Relaxed structures from a DFT study of B on Zr's site in PbZrO3 (Pbam)

They can include metastable forms and reference structures, such as a clean host or a free molecule. Learned potentials proposed many of the starting structures, and made any amorphous part.

A periodic cell (BO48Pb16Zr15, charge -3), relaxed in r2SCAN with forces of up to 0.12 eV/Å left:
80
Lattice="-5.9157 0 8.2202 5.9157 0 8.2202 0 11.8259 0" pbc="T T T"
O -0.154 8.923 1.785
O 0.023 3.37 2.023
O 0.02 5.816 2.032
O 0.111 0.118 2.333
B 0.359 4.592 2.623
O 0.862 4.615 3.901
Pb 1.776 7.248 4.047
O -1.293 1.798 4.099
O -1.536 7.592 4.088
O 1.304 10.014 4.093
Pb 1.173 1.489 4.178
Pb -1.101 10.258 4.249
Pb -1.927 4.308 4.252
O 0.07 0.026 5.747
O 2.926 5.975 5.795
O -2.91 5.856 5.855
O -2.863 11.729 5.939
Zr 1.519 4.388 5.992
O 3.005 11.82 6.027
O -3.134 8.699 6.141
Zr -1.526 1.455 6.191
O -2.865 2.961 6.223
O 0.148 6.032 6.179
Zr -1.414 7.309 6.189
Zr -4.337 10.338 6.208
Zr 1.594 10.341 6.166
Zr 4.434 1.485 6.257
O 0.205 2.804 6.297
O 2.816 8.764 6.26
O -0.233 9.066 6.28
O 3.035 2.932 6.64
O -4.15 4.535 8.125
O 1.762 4.763 8.143
Pb 1.603 7.164 8.097
O -1.218 1.048 8.192
Pb 1.339 1.632 8.165
O 4.139 7.118 8.194
O -1.702 7.261 8.212
Pb -1.228 10.232 8.191
Pb 4.83 10.254 8.242
O -4.657 10.579 8.22
O 1.204 10.594 8.204
O 4.749 1.323 8.291
Pb 4.113 4.36 8.389
Pb -4.545 2.213 8.595
Pb -1.866 4.463 8.637
Pb -4.22 7.01 8.649
O 0.148 2.849 9.846
O 2.996 2.954 10.008
O -2.752 2.887 10.096
O 0.248 6.174 10.109
O -3.108 8.75 10.131
O -0.233 9.146 10.054
O 2.767 8.663 10.188
Zr -1.398 1.343 10.278
Zr 4.341 1.392 10.31
Zr 1.353 4.458 10.272
Zr -1.352 7.432 10.308
Zr 4.392 7.357 10.261
Zr 1.546 10.321 10.257
Zr -4.33 10.36 10.28
O -2.914 6.025 10.376
O -2.808 11.702 10.415
O 3.044 11.731 10.392
O 3.079 5.724 10.461
O 0.169 0.046 10.678
Pb -2.047 4.165 12.081
O -1.267 1.766 12.349
O 1.591 4.127 12.281
O -1.497 7.736 12.322
O 1.281 9.949 12.332
Pb -1.138 10.314 12.42
Pb 1.179 1.479 12.521
Pb 1.804 7.522 12.479
O 0.053 -0.001 14.058
O 0.107 6.054 14.318
Zr 1.358 4.493 14.352
Zr -1.436 7.371 14.382
O 0.133 2.871 14.506
O -0.223 9.063 14.583

A periodic cell (BO48Pb16Zr15, charge -5), relaxed in r2SCAN with forces of up to 0.12 eV/Å left:
80
Lattice="-5.9157 0 8.2202 5.9157 0 8.2202 0 11.8259 0" pbc="T T T"
O -0.024 8.781 1.735
O 0.101 5.992 2.039
Zr -1.397 1.541 2.102
O -0.408 3.654 2.13
O -0.289 11.458 2.236
B 0.225 4.748 2.656
Pb 1.519 1.809 3.735
O 0.829 4.708 3.893
Pb 1.781 7.165 4.021
O -1.382 1.701 4.108
O -1.578 7.55 4.102
O 1.277 10.043 4.106
Pb -1.182 10.452 4.2
Pb -1.91 4.342 4.391
O 2.936 5.924 5.757
O -2.964 5.902 5.91
O -0.085 11.685 5.899
O -2.944 11.808 5.903
Zr 1.49 4.336 6.016
Zr 1.588 10.356 6.14
O 3.101 11.695 6.127
Zr -1.464 1.456 6.206
Zr 4.416 1.459 6.218
O -2.801 3.055 6.241
O 0.126 5.995 6.196
Zr -1.402 7.331 6.203
O -3.118 8.735 6.188
Zr -4.355 10.372 6.25
O 0.128 2.863 6.312
O 2.776 8.704 6.255
O -0.128 8.935 6.426
O 3.033 2.903 6.633
Pb 1.592 7.195 8.007
O -4.203 4.605 8.149
O 1.756 4.752 8.117
Pb -1.119 10.244 8.149
O -1.192 1.081 8.208
O 4.78 1.204 8.245
O 4.141 7.09 8.176
O -1.694 7.2 8.225
O 1.238 10.625 8.206
O -4.677 10.674 8.241
Pb 1.51 1.632 8.272
Pb 4.169 4.452 8.384
Pb -1.979 4.383 8.51
Pb 4.732 10.444 8.487
Pb -4.239 6.993 8.635
Pb -4.487 1.667 8.738
O 2.976 2.898 9.85
O 0.175 2.841 9.944
O -0.127 9.075 10.009
O -2.715 2.902 10.103
O -3.028 8.794 10.143
O 2.886 8.793 10.129
Zr -1.355 1.352 10.248
O 0.227 6.082 10.165
O -2.998 0.037 10.342
O 2.984 0.041 10.291
Zr 1.426 4.454 10.255
Zr -1.311 7.414 10.288
Zr 4.386 7.41 10.269
Zr -4.351 10.271 10.309
Zr 1.593 10.378 10.267
O 3.144 5.705 10.387
O -2.891 6.024 10.435
O 0.105 11.811 10.678
Pb -2.031 4.173 12.109
O -1.337 1.708 12.33
O 1.647 4.156 12.28
O -1.457 7.708 12.311
O 1.342 9.981 12.325
Pb 1.24 1.468 12.538
Pb -1.087 10.277 12.461
Pb 1.767 7.525 12.62
O 0.056 11.814 13.992
O 0.102 6.038 14.316
O 0.095 2.846 14.394
Zr 1.328 4.429 14.408
Zr -1.43 7.4 14.38
O -0.169 9.034 14.463

A periodic cell (BO48Pb16Zr15, charge -4, atomic moments summing to 0.5 μB), relaxed in r2SCAN with forces of up to 0.14 eV/Å left:
80
Lattice="-5.9157 0 8.2202 5.9157 0 8.2202 0 11.8259 0" pbc="T T T"
O -0.072 8.819 1.826
O 0.089 2.742 2.038
O -0.001 5.909 1.953
O -0.105 11.58 2.124
B 1.028 5.52 2.776
Pb 1.62 2.082 3.797
O 0.765 4.994 4.013
O -1.454 1.327 4.093
Pb -1.722 4.56 4.11
O -1.52 7.348 4.123
O 1.345 10.135 4.123
Pb -1.194 10.678 4.126
Pb 1.787 7.723 4.328
O -2.883 5.782 5.824
O 2.948 5.949 5.85
O -2.979 2.816 6.026
O -0.118 11.639 6.021
O -2.931 11.766 6.014
Zr 1.522 4.498 6.051
O 3.054 11.802 6.086
Zr -1.422 1.548 6.18
Zr 4.441 1.542 6.181
O 0.205 2.844 6.198
Zr -1.425 7.332 6.239
O -3.104 8.678 6.163
O 2.822 8.782 6.212
Zr -4.34 10.341 6.22
Zr 1.595 10.452 6.185
O 0.066 5.954 6.429
O -0.078 8.854 6.421
O 3.034 2.958 6.599
Pb -1.162 10.421 8.031
O -4.155 4.421 8.094
Pb 1.544 7.249 8.147
O -1.213 1.093 8.183
O 4.676 1.138 8.211
Pb 1.477 1.734 8.159
O 1.803 4.728 8.169
O 4.156 7.071 8.21
O -4.617 10.454 8.222
O 1.245 10.591 8.227
O -1.9 7.07 8.28
Pb 4.8 10.511 8.401
Pb -4.481 2.12 8.507
Pb 4.186 4.497 8.452
Pb -1.824 4.45 8.588
Pb -4.344 7.242 8.596
O 0.136 2.874 9.877
O 2.975 2.889 9.957
O -0.205 8.979 10.001
O -2.837 2.761 10.133
O 0.343 6.227 10.147
O -3.171 8.646 10.194
O 2.736 8.618 10.249
Zr -1.327 1.351 10.274
Zr 4.417 1.47 10.265
Zr 1.378 4.474 10.273
Zr -1.378 7.436 10.284
Zr 4.407 7.445 10.287
Zr 1.537 10.342 10.267
Zr -4.293 10.393 10.291
O 3.055 11.64 10.291
O -2.773 11.67 10.303
O 3.176 5.626 10.429
O -3.598 5.891 10.639
O 0.089 11.751 10.659
Pb -2.049 4.348 11.963
O 1.531 4.14 12.246
O -1.447 1.73 12.318
O -1.609 7.578 12.299
O 1.326 9.945 12.332
Pb 1.766 7.568 12.49
Pb -1.097 10.415 12.49
Pb 1.504 1.573 12.715
O 0.042 11.796 14.046
Zr 1.414 4.504 14.332
O 0.082 6.01 14.318
O 0.159 2.829 14.432
Zr -1.407 7.388 14.411
O -0.158 8.99 14.452

A periodic cell (BO48Pb16Zr15, charge +1), relaxed in HSE06 with forces of up to 0.16 eV/Å left:
80
Lattice="-5.9157 0 8.2202 5.9157 0 8.2202 0 11.8259 0" pbc="T T T"
B 0.578 4.67 1.252
O 0.055 3.451 1.671
O 0.073 5.832 1.816
O -0.197 9.021 1.835
O 0.115 0.185 2.304
Pb -1.229 4.317 3.609
Pb 1.167 1.295 4.146
O -1.239 1.883 4.109
O -1.489 7.644 4.085
Pb 1.87 7.566 4.1
O 1.277 10.037 4.098
Pb -1.133 10.105 4.217
O 1.361 3.885 4.267
O 3.203 5.49 5.589
O -2.956 0.009 5.918
O 0.093 0.096 5.928
O 3.056 11.721 6.029
O -2.958 5.931 6.13
O 0.177 6.067 6.113
Zr -4.352 10.365 6.139
Zr -1.58 1.508 6.184
Zr 4.379 1.474 6.225
Zr -1.413 7.293 6.16
O 2.662 8.58 6.165
Zr 1.568 10.342 6.201
Zr 1.296 4.404 6.256
O -0.255 9.079 6.276
O -3.088 8.801 6.352
O -0.014 2.929 6.615
O 2.882 2.858 6.581
O -2.98 2.957 6.558
Pb 4.099 4.367 7.924
Pb 1.175 1.545 8.143
O 4.061 7.17 8.146
Pb -4.102 7.445 8.094
O -1.278 1.081 8.24
O 1.804 4.878 8.223
Pb -1.215 10.178 8.157
Pb 4.798 10.254 8.209
O 1.229 10.522 8.242
O -4.698 10.588 8.204
O 4.663 1.24 8.261
Pb -4.703 1.883 8.346
O -1.663 7.286 8.264
Pb 1.666 7.371 8.254
O -4.444 4.694 8.413
Pb -1.927 4.373 8.527
O 0.123 2.947 9.931
O -2.777 2.933 10.118
O -0.218 9.134 10.149
Zr -1.458 1.376 10.234
O 3.134 3.069 10.169
Zr 4.494 7.366 10.177
O -3.175 8.678 10.175
O 2.779 8.68 10.176
Zr -4.336 10.368 10.245
Zr 4.304 1.363 10.282
Zr 1.482 4.429 10.304
O 0.337 6.187 10.333
Zr -1.306 7.388 10.307
Zr 1.54 10.308 10.318
O -2.827 11.709 10.499
O 2.954 11.805 10.486
O -2.458 5.668 10.642
O 3.101 5.879 10.608
O 0.1 0.129 10.802
Pb -2.54 4.114 12.008
Pb 1.875 7.264 12.209
O -1.583 7.756 12.33
O 1.326 9.986 12.349
Pb -1.157 10.307 12.346
Pb 1.279 1.408 12.431
O -1.52 2.245 12.391
O 1.466 4.265 12.35
O 0.018 0.111 13.947
Zr 1.445 4.46 14.318
Zr -1.368 7.334 14.328
O 0.12 6.028 14.405
O -0.226 9.022 14.602
O 0.063 2.927 14.721

A periodic cell (BO48Pb16Zr15, net moment 1 μB), relaxed in HSE06 with forces of up to 0.15 eV/Å left:
80
Lattice="-5.9157 0 8.2202 5.9157 0 8.2202 0 11.8259 0" pbc="T T T"
B 0.54 4.627 1.266
O 0.029 3.414 1.711
O 0.036 5.799 1.813
O -0.204 9.017 1.849
O 0.151 0.21 2.323
Pb -1.251 4.311 3.61
Pb 1.162 1.372 4.149
O -1.203 1.885 4.117
O -1.528 7.641 4.092
Pb 1.872 7.574 4.081
O 1.288 10.021 4.098
O 1.407 4.001 4.245
Pb -1.128 10.167 4.251
O 0.103 0.089 5.87
O 3.104 5.692 5.857
O 3.057 11.714 6.049
O -2.879 11.784 5.976
O 0.125 6.06 6.139
Zr -4.343 10.387 6.146
Zr -1.57 1.509 6.188
Zr 4.375 1.455 6.195
Zr 1.306 4.445 6.223
O -2.979 5.927 6.213
Zr -1.438 7.312 6.156
O 2.671 8.622 6.184
Zr 1.56 10.362 6.196
O -0.268 9.09 6.259
O -3.111 8.777 6.361
O 2.946 2.903 6.464
O 0.025 2.913 6.59
O -2.969 2.956 6.568
Pb 4.108 4.442 7.802
Pb -4.098 7.451 8.109
O -1.211 1.071 8.222
Pb 1.15 1.591 8.182
O 1.788 4.806 8.242
O 4.077 7.225 8.175
Pb 1.692 7.358 8.204
Pb -1.221 10.178 8.175
Pb 4.8 10.262 8.18
O 1.228 10.492 8.235
O -4.693 10.567 8.215
O 4.679 1.241 8.263
Pb -4.719 1.873 8.331
O -1.64 7.362 8.253
O -4.49 4.626 8.419
Pb -1.96 4.363 8.511
O 0.143 2.92 9.956
O -2.762 2.895 10.096
Zr 4.493 7.369 10.194
O 2.748 8.636 10.196
O -3.184 8.689 10.183
O -0.215 9.133 10.18
Zr -1.466 1.342 10.258
Zr 4.318 1.374 10.275
O 3.114 3.039 10.255
Zr 1.492 4.431 10.303
O 0.289 6.153 10.346
Zr -1.32 7.387 10.29
Zr 1.554 10.33 10.303
Zr -4.352 10.371 10.254
O 3.029 11.752 10.44
O -2.612 5.769 10.512
O -2.809 11.67 10.461
O 3.081 5.872 10.612
O 0.154 0.086 10.708
Pb -2.428 4.182 11.973
Pb 1.857 7.322 12.162
O -1.327 1.897 12.346
O -1.607 7.732 12.329
O 1.35 9.987 12.349
Pb -1.114 10.284 12.342
Pb 1.111 1.509 12.411
O 1.457 4.261 12.366
O 0.055 0.065 14.037
Zr 1.436 4.473 14.325
Zr -1.4 7.348 14.34
O 0.063 5.989 14.434
O -0.217 9.028 14.593
O 0.074 2.908 14.678

A periodic cell (BO48Pb16Zr15, charge -1), relaxed in HSE06 with forces of up to 0.10 eV/Å left:
80
Lattice="-5.9157 0 8.2202 5.9157 0 8.2202 0 11.8259 0" pbc="T T T"
O -0.097 8.873 1.839
O 0.145 3.287 2.095
Zr -1.452 7.298 2.09
O 0.064 0.12 2.326
O -0.049 5.685 2.333
B 0.487 4.466 2.739
O 1.267 4.4 3.897
Pb 1.1 1.419 4.132
O -1.332 1.777 4.101
Pb 1.794 7.25 4.063
O -1.62 7.67 4.098
O 1.346 10.076 4.098
Pb -1.054 10.22 4.222
Pb -1.925 4.275 4.267
O 0.078 0.036 5.758
O -2.944 5.885 5.821
O 2.886 5.956 5.753
O -2.865 11.728 6.027
O 3.038 11.805 6.039
Zr 1.422 4.459 6.141
O -0.008 5.92 6.081
Zr -1.53 1.413 6.161
Zr 4.416 1.527 6.183
O 3.067 3.062 6.207
Zr -1.429 7.351 6.197
O -3.176 8.686 6.203
Zr -4.342 10.363 6.221
Zr 1.613 10.367 6.167
O 0.17 2.838 6.293
O -2.762 3.036 6.264
O -0.228 9.053 6.292
O 2.798 8.753 6.435
O -4.128 4.563 8.079
O -1.12 1.126 8.179
Pb 1.218 1.571 8.173
Pb -1.819 4.382 8.181
O 1.733 4.613 8.161
O -1.756 7.127 8.216
O 4.237 7.099 8.206
O -4.687 10.524 8.22
O 1.211 10.653 8.188
O 4.669 1.582 8.251
Pb 4.131 4.239 8.317
Pb 1.853 7.445 8.287
Pb 4.825 10.122 8.255
Pb -1.134 10.245 8.25
Pb -4.526 2.257 8.601
Pb -4.123 7.069 8.623
O -0.013 8.91 9.933
O 0.262 2.745 10.046
O -2.614 3.013 9.972
O 2.905 8.768 9.997
O 3.145 3.101 10.098
O -3.009 8.836 10.051
O 2.955 0.015 10.335
Zr -1.434 1.352 10.271
Zr 4.336 1.402 10.283
Zr 1.403 4.443 10.256
Zr -1.352 7.42 10.306
Zr 1.572 10.335 10.287
Zr -4.31 10.364 10.254
O -2.937 0.009 10.37
O -0.145 5.759 10.383
O 2.891 5.944 10.415
O -3.007 6.127 10.499
O 0.027 11.721 10.566
Pb -2.096 4.369 11.796
O -1.262 1.74 12.299
O 1.643 4.11 12.284
O -1.581 7.736 12.32
O 1.346 9.999 12.321
Pb 1.119 1.523 12.43
Pb 1.813 7.5 12.549
Pb -1.106 10.38 12.499
O 0.024 11.815 14.033
O 0.043 6.006 14.203
Zr 1.332 4.503 14.32
Zr -1.448 7.344 14.355
O 0.197 2.836 14.459
O -0.242 9.035 14.531

A periodic cell (BO48Pb16Zr15, charge -2, net moment 1 μB), relaxed in HSE06 with forces of up to 0.12 eV/Å left:
80
Lattice="-5.9157 0 8.2202 5.9157 0 8.2202 0 11.8259 0" pbc="T T T"
O -0.145 8.933 1.832
O 0.099 3.331 2.071
O -0.033 5.755 2.136
O 0.096 0.151 2.342
B 0.385 4.543 2.687
O 0.969 4.565 3.934
Pb 1.797 7.181 4.038
Pb 1.101 1.408 4.123
O -1.317 1.788 4.103
O -1.542 7.631 4.096
O 1.32 10.084 4.095
Pb -1.944 4.313 4.23
Pb -1.054 10.187 4.214
O 0.083 0.048 5.767
O -2.922 5.882 5.807
O 2.916 5.968 5.762
O -2.892 11.76 5.99
Zr 1.471 4.429 6.057
O -3.134 8.719 6.136
O 3.036 11.797 6.052
Zr -1.535 1.426 6.161
Zr 4.433 1.483 6.234
O 0.078 5.971 6.198
Zr -1.418 7.322 6.199
Zr -4.331 10.348 6.208
Zr 1.614 10.345 6.164
O 0.191 2.848 6.334
O -2.771 3.032 6.276
O 2.81 8.752 6.331
O -0.221 9.049 6.299
O 3.083 3.002 6.445
Pb 1.236 1.582 8.145
O -4.097 4.579 8.088
O 1.788 4.733 8.137
O -1.149 1.106 8.177
O 4.17 7.122 8.196
O -1.775 7.181 8.209
Pb 1.744 7.276 8.194
Pb -1.166 10.219 8.206
Pb 4.839 10.182 8.24
O -4.684 10.545 8.212
O 1.209 10.624 8.192
O 4.723 1.429 8.277
Pb 4.118 4.282 8.311
Pb -1.796 4.355 8.296
Pb -4.547 2.26 8.618
Pb -4.16 6.955 8.659
O 0.204 2.817 9.931
O -2.645 2.967 9.992
O 3.09 3.037 10.038
O -0.132 9.036 9.971
O 2.824 8.709 10.117
O -3.04 8.821 10.108
Zr 1.391 4.447 10.245
O 0.109 6.013 10.155
Zr -1.428 1.34 10.262
Zr 4.323 1.389 10.295
Zr 4.419 7.333 10.277
Zr -1.352 7.41 10.297
Zr -4.309 10.345 10.256
Zr 1.557 10.318 10.26
O -2.895 11.796 10.38
O 2.995 11.78 10.369
O 2.991 5.849 10.475
O -2.954 6.087 10.492
O 0.106 11.819 10.621
Pb -2.051 4.194 11.977
O -1.27 1.779 12.319
O 1.611 4.128 12.275
O -1.484 7.73 12.32
O 1.295 9.986 12.318
Pb 1.12 1.454 12.446
Pb 1.836 7.504 12.494
Pb -1.106 10.312 12.459
O 0.039 11.823 14.021
Zr 1.349 4.491 14.319
O 0.073 6.014 14.288
Zr -1.434 7.358 14.356
O 0.174 2.856 14.508
O -0.235 9.056 14.55

A periodic cell (BO48Pb16Zr15, charge -3), relaxed in HSE06 with forces of up to 0.24 eV/Å left:
80
Lattice="-5.9157 0 8.2202 5.9157 0 8.2202 0 11.8259 0" pbc="T T T"
O -0.115 8.86 1.891
O 0.048 5.984 2.039
O 0.099 2.72 2.081
O -0.084 11.582 2.136
B 1.083 5.506 2.81
Pb 1.582 2.029 3.781
O 0.794 4.976 4.039
O -1.437 1.31 4.098
Pb -1.747 4.652 4.065
O -1.597 7.254 4.146
O 1.378 10.132 4.12
Pb -1.126 10.661 4.085
Pb 1.822 7.731 4.311
Zr 1.508 4.467 6.039
O -2.798 5.688 6.015
O 2.895 5.972 5.983
O -0.081 11.614 6.032
Zr -1.465 1.511 6.133
O -3.099 8.689 6.149
O -2.872 11.738 6.124
O 3.077 11.806 6.062
Zr 4.434 1.533 6.231
O -2.821 2.947 6.23
Zr -1.438 7.377 6.227
O 2.808 8.764 6.205
Zr -4.326 10.375 6.239
Zr 1.632 10.452 6.184
O 0.188 2.852 6.251
O -0.058 8.827 6.396
O 0.025 5.927 6.453
O 3.073 2.978 6.608
Pb -1.132 10.484 7.95
Pb -1.86 4.537 7.99
Pb 1.599 7.183 8.004
O -4.186 4.454 8.076
O -1.151 1.127 8.185
O 4.712 1.165 8.218
Pb 1.394 1.756 8.172
O 1.757 4.673 8.18
O 4.196 7.175 8.213
O -4.636 10.415 8.226
O 1.264 10.557 8.221
O -1.915 7.028 8.297
Pb 4.098 4.445 8.428
Pb 4.821 10.501 8.478
Pb -4.468 2.198 8.55
Pb -4.345 7.147 8.617
O 0.19 2.823 9.961
O 3.014 2.915 9.951
O 0.085 6.054 10.14
O -0.167 8.981 10.094
Zr -1.357 1.348 10.241
O -2.842 2.749 10.213
O -3.205 8.611 10.19
Zr 4.406 1.48 10.271
Zr 1.334 4.484 10.265
Zr -1.369 7.498 10.283
Zr 4.396 7.455 10.271
O 2.759 8.662 10.325
Zr -4.28 10.375 10.276
Zr 1.551 10.365 10.254
O -2.767 11.66 10.28
O 3.072 11.654 10.268
O 3.113 5.677 10.361
O -3.546 5.763 10.62
O 0.131 11.797 10.68
Pb -2.109 4.231 11.96
O -1.301 1.73 12.328
O 1.613 4.186 12.251
O -1.665 7.544 12.298
O 1.378 10.004 12.34
Pb 1.187 1.556 12.538
Pb 1.774 7.702 12.454
Pb -1.064 10.389 12.526
O 0.07 11.804 14.028
Zr 1.365 4.492 14.291
O 0.06 5.993 14.308
O 0.179 2.825 14.406
Zr -1.389 7.382 14.405
O -0.147 8.979 14.367

A periodic cell (BO48Pb16Zr15, charge -4, net moment 1 μB), relaxed in HSE06 with forces of up to 0.16 eV/Å left:
80
Lattice="-5.9157 0 8.2202 5.9157 0 8.2202 0 11.8259 0" pbc="T T T"
B 0.27 4.212 1.488
O -0.322 9.238 1.915
O 0.082 2.942 1.982
O -0.329 5.311 2.042
Zr -1.249 7.334 2.02
O 0.099 0.176 2.399
Pb 1.598 7.359 3.616
Pb -1.725 4.435 3.919
Pb -1.11 10.189 4.049
Pb 1.079 1.598 4.11
O -1.443 7.745 4.061
O 1.271 10.042 4.09
O -1.341 1.771 4.166
O 1.602 4.214 4.217
O -2.912 5.95 5.593
O 0.109 0.126 5.931
O 2.987 11.811 6.048
O -2.971 0.039 6.126
Zr 4.387 1.462 6.149
Zr 1.329 4.519 6.144
O -0.029 5.971 6.086
Zr 1.555 10.357 6.124
Zr -1.562 1.458 6.201
O 3.043 5.865 6.197
Zr -1.494 7.385 6.161
Zr -4.344 10.331 6.19
O -3.024 8.837 6.285
O -0.178 9.074 6.253
O 0.122 2.874 6.404
O 3.024 2.97 6.371
O 2.884 8.811 6.446
O -2.879 3.059 6.606
Pb 4.05 4.475 7.83
Pb 1.178 1.548 8.054
Pb -1.186 10.073 8.14
O -1.129 1.139 8.225
O 4.713 1.308 8.237
O -1.388 7.512 8.224
Pb 1.884 7.469 8.153
Pb 4.759 10.265 8.156
O 1.23 10.538 8.211
O -4.702 10.648 8.235
Pb -4.697 1.792 8.261
Pb -1.896 4.515 8.32
O 1.73 4.647 8.268
O 4.247 7.212 8.261
O -4.936 4.321 8.529
Pb -4.241 6.735 8.534
O -2.635 3.038 10.007
O 0.261 2.778 10.146
O 2.826 8.718 10.127
Zr -1.469 1.412 10.242
O -0.15 9.134 10.174
Zr -4.345 10.416 10.243
Zr 4.348 1.454 10.277
O 3.142 3.098 10.274
Zr 1.437 4.411 10.279
Zr -1.297 7.435 10.29
O -3.08 8.814 10.277
Zr 1.59 10.353 10.271
O -2.84 6.041 10.372
O 0.155 6.017 10.415
O -2.902 11.813 10.42
O 3.001 11.816 10.362
O 0.087 0.018 10.68
O 3.014 5.95 10.668
Pb -2.185 4.33 11.892
Pb 1.852 7.34 12.18
O -1.332 1.776 12.321
O 1.375 10.085 12.347
Pb -1.043 10.353 12.29
Pb 1.096 1.527 12.356
O 1.56 4.173 12.39
O -1.321 7.663 12.353
O -0.001 0.002 14.051
Zr -1.394 7.396 14.32
Zr 1.465 4.484 14.372
O 0.192 2.829 14.52
O 0.078 5.949 14.471
O -0.157 9.029 14.624

A periodic cell (BO48Pb16Zr15, charge -5), relaxed in HSE06 with forces of up to 0.13 eV/Å left:
80
Lattice="-5.9157 0 8.2202 5.9157 0 8.2202 0 11.8259 0" pbc="T T T"
B 0.27 4.139 1.452
O -0.28 5.279 1.946
O -0.347 9.261 1.893
O 0.112 2.907 2.056
Zr -1.159 7.309 2.054
O 0.054 0.125 2.417
Pb 1.551 7.342 3.659
Pb -1.112 10.293 3.942
Pb -1.786 4.445 3.951
Pb 1.093 1.705 4.083
O -1.486 7.741 4.053
O 1.241 10.009 4.095
O -1.358 1.761 4.163
O 1.621 4.199 4.227
O -2.924 5.957 5.641
O 0.042 0.04 5.91
O -0.054 5.945 6.037
O 2.981 11.817 6.005
O -2.986 0.037 6.131
Zr 1.54 10.38 6.117
Zr -1.552 1.448 6.191
Zr 4.375 1.474 6.154
Zr -4.448 4.523 6.234
Zr 1.332 4.536 6.156
O 3.043 5.841 6.241
Zr -1.461 7.42 6.161
O -3.041 8.822 6.223
Zr -4.343 10.327 6.2
O 0.164 2.83 6.335
O 3.036 2.967 6.363
O -0.115 9.008 6.378
O -2.884 3.012 6.549
O 2.918 8.862 6.532
Pb 4.03 4.494 7.877
Pb 1.188 1.647 8.114
Pb 4.732 10.226 8.143
O -1.112 1.163 8.23
O 4.717 1.358 8.235
Pb -4.679 1.753 8.208
O -1.587 7.373 8.213
Pb -1.12 10.177 8.157
O -4.669 10.601 8.236
O 1.251 10.659 8.202
O 1.686 4.527 8.273
Pb -1.952 4.55 8.303
O 4.31 7.232 8.275
Pb 1.936 7.559 8.271
O -5.03 4.121 8.438
Pb -4.157 6.82 8.535
O -2.657 3.038 10.037
O -0.064 9.05 9.969
O 2.815 8.767 10.095
O 0.269 2.761 10.219
Zr -4.34 10.384 10.247
Zr -1.492 1.413 10.255
Zr 4.355 1.467 10.277
O 3.14 3.089 10.269
Zr 1.423 4.444 10.299
Zr -1.303 7.46 10.308
O -2.997 8.857 10.316
Zr 1.562 10.401 10.274
O -2.96 0.022 10.403
O -2.82 6.039 10.384
O 0.151 6.012 10.395
O 3.004 11.824 10.375
O 3.03 5.931 10.629
O 0.012 11.78 10.638
Pb -2.174 4.36 11.874
Pb 1.885 7.404 12.209
O -1.346 1.739 12.32
O -1.158 7.677 12.348
O 1.326 10.061 12.331
Pb 1.106 1.671 12.404
O 1.618 4.164 12.403
Pb -1.053 10.402 12.38
O -0.029 11.785 14.067
Zr -1.433 7.394 14.307
O 0.224 2.77 14.429
O 0.046 5.938 14.481
O -0.161 9.02 14.623

A periodic cell (BO48Pb16Zr15, net moment 1 μB), relaxed in HSE06:
80
Lattice="-5.9157 0 8.2202 5.9157 0 8.2202 0 11.8259 0" pbc="T T T"
O -0.089 8.88 1.841
O 0.156 3.223 2.087
Zr -1.477 7.315 2.063
O -0.068 5.639 2.3
O 0.031 0.088 2.381
B 0.486 4.417 2.708
O 1.261 4.397 3.878
Pb 1.128 1.428 4.111
O -1.386 1.79 4.124
Pb 1.611 7.102 4.069
O -1.591 7.649 4.096
O 1.354 10.067 4.087
Pb -1.022 10.282 4.103
Pb -1.904 4.36 4.261
O 0.041 0.001 5.741
O -3 5.917 5.749
O 2.849 5.983 5.718
O 2.995 0.024 6.037
O -0.048 5.877 6.038
O -2.932 0.004 6.067
Zr -1.495 1.42 6.179
Zr 4.409 1.521 6.162
O 3.113 3.097 6.233
Zr 1.418 4.437 6.161
Zr -1.445 7.371 6.165
Zr -4.326 10.368 6.218
Zr 1.606 10.359 6.154
O 0.232 2.792 6.283
O -3.119 8.72 6.264
O -2.66 3.145 6.419
O -0.164 8.971 6.38
O 2.834 8.781 6.465
O -4.161 4.693 8.078
O -1.07 1.114 8.193
Pb 1.281 1.533 8.184
Pb -2.003 4.447 8.216
O 1.729 4.66 8.172
O -1.806 6.843 8.2
O 4.209 7.015 8.212
Pb 1.803 7.468 8.234
Pb 4.841 10.196 8.231
Pb -1.126 10.27 8.235
O -4.687 10.62 8.229
O 1.234 10.691 8.188
O 4.774 1.497 8.263
Pb 4.151 4.32 8.297
Pb -4.702 2.028 8.435
Pb -4.194 7.073 8.626
O -2.476 3.138 9.915
O 0.008 8.871 9.864
O 2.902 8.762 10.012
O -2.921 8.892 9.962
O 0.341 2.679 10.09
O 3.157 3.113 10.055
Zr -4.273 10.361 10.247
O 2.93 0.042 10.349
Zr -1.414 1.37 10.254
Zr 4.322 1.443 10.312
Zr 1.404 4.427 10.262
Zr -1.369 7.425 10.335
Zr 1.571 10.335 10.271
O -2.98 0.092 10.386
O -0.175 5.717 10.408
O 2.88 5.935 10.515
O -3.04 6.183 10.562
O -0.019 11.686 10.577
Pb -2.032 4.435 11.859
O -1.26 1.771 12.302
O 1.647 4.041 12.305
O -1.448 7.746 12.317
O 1.345 10.011 12.322
Pb 1.15 1.514 12.384
Pb 1.808 7.491 12.481
Pb -1.094 10.389 12.482
O -0.011 11.793 14.049
O -0.039 5.941 14.198
Zr 1.317 4.528 14.306
Zr -1.463 7.376 14.342
O 0.268 2.788 14.531
O -0.204 9.011 14.592
